Computed values

Calculations on ordered Sb₂Se₂.₂₅S₀.₇₅ [#2] with r2SCAN+rVV10 yield a net magnetization of 0.00 μ_B/atom.

With r²SCAN, we obtain for Nb₃Pt [#225] a net magnetization of 0.00 μ_B/atom.

With r²SCAN, we obtain for HfRhSn [#189] a net magnetization of 0.00 μ_B/atom.

With r²SCAN, we obtain for CoIn7Ga8Al16O48 [C2] (remark: the magnetic order is undecided) a net magnetization of 0.05 μ_B/atom.

With r²SCAN, we obtain for chromium monosilicide (CrSi) [#198] (remark: the magnetic order is undecided) a net magnetization of 0.29 μ_B/atom.

With LDA, we obtain for Zr₂InN [#194] a net magnetization of 0.00 μ_B/atom.

With HSE06, we obtain for orthorhombic SrPbO3 [Pnma] a net magnetization of 0.00 μ_B/atom.

Calculations on Nd₅Ta₂O₁₂ [#12] with r²SCAN (remark: 4f moments left out) yield a net magnetization of 0.00 μ_B/atom.

Calculations on low-temperature orthorhombic lanthanum cuprate with r2SCAN+rVV10 yield a net magnetization of 0.00 μ_B/atom.

Calculations on sodium gallate (NaGaO₂) [#166] with r2SCAN+rVV10 yield a net magnetization of 0.00 μ_B/atom.

With r²SCAN, we obtain for Y6In3O2 [I4/mmm] a net magnetization of 0.00 μ_B/atom.

With r²SCAN, we obtain for PrMnCoGe2 [I-4m2] (remark: 4f moments left out) a net magnetization of 0.00 μ_B/atom.

Calculations on LiTa₆O₁₅ [#26] with HSE06 yield a net magnetization of 0.00 μ_B/atom.

With r2SCAN+D4, we obtain for NdBiO2Br2 [P4mm] (remark: 4f moments left out) a net magnetization of 0.00 μ_B/atom.

Calculations on Dy₃Al₅O₁₂ garnet with HSE06+D3 (remark: 4f moments left out) yield a net magnetization of 0.00 μ_B/atom.

With PBEsol, we obtain for Hf₂Nb₂Rh [#139] a net magnetization of 0.00 μ_B/atom.

With LDA, we obtain for LaCuSn [#194] a net magnetization of 0.00 μ_B/atom.

With PBEsol, we obtain for YCoGa [#62] a net magnetization of 0.00 μ_B/atom.

Calculations on Nb4SiTe4 [Pbam] with r²SCAN yield a net magnetization of 0.00 μ_B/atom.

With r²SCAN, we obtain for BaV₃O₈ [#11] a net magnetization of 0.00 μ_B/atom.

Calculations on K₂NiP₂ [#63] with r2SCANh yield a net magnetization of 0.00 μ_B/atom.

Calculations on Sr8Pd23RuO32 [I-4m2] with r²SCAN (remark: the magnetic order is undecided) yield a net magnetization of 0.03 μ_B/atom.

With r2SCAN+rVV10, we obtain for ZrCu4Ag [F-43m] a net magnetization of 0.00 μ_B/atom.

When Mn0.8Fe0.2Ge0.6 (alloy, P63/mcm) is measured, the saturation moment per atom is 1.312 μB (Sucksmith balance). With r²SCAN, we obtain for Mn₄FeGe₃ [#188] a net magnetization of 1.87 μ_B/atom.